DFT-LDA run on BeHg3TeS3 in R3m, rhombohedral finished: computed Eg^dir = 0.474 eV
HSE run on LaAgCdSb2 in P3m1 finished: computed Eg^dir = 0.987 eV
evGW0@r²SCAN run on RuAl2 in Fddd, orthorhombic, uniaxially strained by -1.5% along [010] finished: computed Eg^dir = 1.593 eV
evGW0@r²SCAN run on Al2BP3 in P3m1, trigonal, uniaxially strained by +1% along [0001] finished: computed Eg^dir = 2.389 eV
DFT-LDA run on CdSiN2 in I-42d, tetragonal finished: computed Eg^dir = 2.322 eV
r²SCAN run on Al3P2As in I-4m2, +1% biaxial strain in the (001) plane finished: computed Eg^dir = 2.205 eV
r²SCAN run on CsLiPbF6 in P312 finished: computed Eg^dir = 4.457 eV
HSE run on B3N2As in I-4m2, tetragonal, uniaxially strained by +0.75% along [110] finished: computed Eg^dir = 1.991 eV
DFT-LDA run on TiO2(H) finished: computed Eg^dir = 2.603 eV [lab value: TiO2 (anatase, I41/amd): smallest direct gap = 3.98 eV (experiment quoted from earlier work)]
TPSSh run on Ca3N2 in P-3m1, trigonal, (10-10) biaxial strain, ε∥ = +2.4%, ε⊥ = 0 finished: computed Eg^dir = 2.216 eV, E_strain = 7.829 meV per atom, half-trace of the in-plane stress tensor (compression negative) = 3.175 GPa [lab value: unstrained Ca3N2 (α, anti-bixbyite, Ia-3): band gap = 1.55 eV]
PBE0 run on Hg4ZnS2Te3 in R3m, on the lattice of Cd4ZnS2Te3 finished: computed Eg^dir = 0.437 eV
HSE run on HgIn4As4S in R3m finished: computed Eg^dir = 0.320 eV
mBEEF run on Sr5CaO6 in C2/m, monoclinic finished: computed Eg^dir = 4.190 eV
r²SCANh run on CaHgBr2 in R-3m, rhombohedral, lattice parameters set to CaHgI2 values finished: computed Eg^dir = 4.750 eV
HSE run on ordered Cd0.75Zn0.25Te in P-4m2, tetragonal finished: computed Eg^dir = 1.638 eV
DFT-LDA run on Rb2BaSn2Te4 in C2/m finished: computed Eg^dir = 0.636 eV